GaLi3Mn2O6 (space group C2/m) / r²SCAN / largest spin moment on one atom 3.690 μB
FeLi2O3 (space group Cmc2_1) / DFT-LDA / largest spin moment on one atom 2.356 μB
I2Mn (space group C2/m) / r2SCAN+rVV10 / largest spin moment on one atom 4.454 μB [experiment: I2Mn (hexagonal, P-3m1): ordered moment = 4.6 μB (for Mn, neutron diffraction)]
GdOPZn (space group R-3m) / GGA-PBE / largest spin moment on one atom 6.880 μB
Al3CrY (space group Pnma) / GGA-PBE / largest spin moment on one atom 2.310 μB
CrLiO2 (space group C2/m) / PBEsol+U / largest spin moment on one atom 2.724 μB [experiment: CrLiO2 (R-3m): ordered moment = 2.68 μB (for Cr, neutron diffraction)]
Ag21Ti5V2 (space group P-3m1) / GGA-PBE / largest spin moment on one atom 2.650 μB
rhodochrosite (MnCO3) (space group R-3c), -0.5% biaxial strain in the (10-10) plane / SCAN / largest spin moment on one atom 4.556 μB [experiment: unstrained MnCO3 (calcite, R-3c): ordered moment = 5 μB (for Mn)]
EuF7Nb (space group P2_1/m) / PBE+U / largest spin moment on one atom 6.710 μB
FeO3Y (space group Pm-3m) / HSE / largest spin moment on one atom 3.967 μB
V3In9Si (space group P63/mmc) / GGA-PBE / largest spin moment on one atom 0.000 μB
BaMn2O6Sr (space group Fm-3m) / r²SCAN (remark: not the ground state) / largest spin moment on one atom 2.763 μB